tetragonal NdSb (space group I4/mmm, No. 139)
functional: GGA-PBEsol
net magnetization: 0.00 μB/atom
experiment: NdSb (Fm-3m): saturation moment per atom = 1.405 μB (single crystal, in a saturating field, 1.8 K, high-field magnetization)

layered MnLi2O3 (space group C2/m, No. 12), (001) biaxial strain, ε∥ = +3%, ε⊥ = 0
functional: vdW-DF
net magnetization: 0.00 μB/atom

trigonal CoMnCs2I6 (space group P-3m1, No. 164)
functional: GGA-PBEsol
net magnetization: 0.20 μB/atom

MnCoNi6 (space group R-3m), at 4 GPa
functional: DFT-LDA
net magnetization: 0.91 μB/atom

tetragonal Ni9Fe2Mn (space group P4/mmm, No. 123)
functional: GGA-PBE
net magnetization: 1.19 μB/atom

monoclinic V3MnF14 (space group C2/m, No. 12)
functional: PBE+U
net magnetization: 0.22 μB/atom

rhombohedral MoCrC2 (space group R-3m, No. 166), -1% biaxial strain parallel to (0001)
functional: DFT-LDA
net magnetization: 0.43 μB/atom

cubic NiMn3 (space group Pm-3m, No. 221)
functional: GGA-PBE
remark: not the ground state; doubtful
net magnetization: 0.28 μB/atom

trigonal NiMn2O3 (space group P-3m1, No. 164), -2.4% strain along [0001], no Poisson relaxation
functional: GGA-PBE
remark: doubtful: the cells may differ in a second way, such as a distortion that only some of them made, so their differences needn't come from the stated change
net magnetization: 1.72 μB/atom

FeZrF6 (space group Fm-3m), on the lattice of MnZrF6
functional: GGA-PBE
net magnetization: 0.50 μB/atom

orthorhombic CoCdRbF6 (space group Imma, No. 74)
functional: PBE+U
net magnetization: 0.00 μB/atom

C14 FeBe2 (space group P63/mmc, No. 194)
functional: GGA-PBEsol
net magnetization: 0.57 μB/atom
experiment: saturation moment per atom = 0.6467 μB (5 K, magnetization)